First-principles data

[r2SCAN] Y3Co2Ga9(010) surface (Immm): surface energy = 1.34 J/m2
[r2SCAN] Heusler Co2TaGa: crystallographic density Dx = 11.85 g/cm^3, decomposition energy (negative if stable) = -111 meV per atom, cohesive energy = 5.43 eV atom⁻¹, electronic DOS g(EF) = 0.18 per eV per atom
[r2SCAN+D4] Sb2Se2S (Pnma): net magnetic moment μ = 0.00 μB per atom
[r2SCAN+U] BiCu4Al7O16 (P2/m): calculated energy gap = 0.16 eV
[G0W0 with the Bethe-Salpeter equation (from r2SCAN)] BeO (F-43m): lowest direct exciton energy (G0W0+BSE) = 10.50 eV, calculated binding energy of the exciton associated with the optical gap = 0.64 eV
[r2SCAN+rVV10] Ba3Hf2Se7 (I4/mmm): calculated energy gap = 0.63 eV
[r2SCAN] W5N6 (P6_3/mcm), B_i: B-induced change in net cell magnetic moment (one atom added) = 0.00 Bohr magnetons
[the study of doping limits (r2SCAN, against HSE06's band edges)] KYGeS4 (P2_1): EC − EF at the n-type doping limit = 0.997 eV
[r2SCAN+rVV10 with the RPA's correction] Rh3InSnSe2 (R-3m), neutral Se vacancy: formation energy of a neutral Se vacancy including the random phase approximation correction = 2.71 eV
[r2SCAN] Ta3Zn3C (Fd-3m), (111) surface: r²SCAN adsorption energy of H = -1.34 eV
[an estimate of Ce³⁺'s light (PBEsol ΔSCF and a learned potential's force constants, scaled to measurement)] LaI2F (P6_3/mmc): estimated Ce³⁺ 5d–4f photoluminescence (PL) energy = 3.56 eV
[HSE06 with spin-orbit coupling where it matters, at 300 K] beta-NaFeO2-type cadmium germanium nitride: electron density-of-states effective mass (HSE06) = 0.19 m_0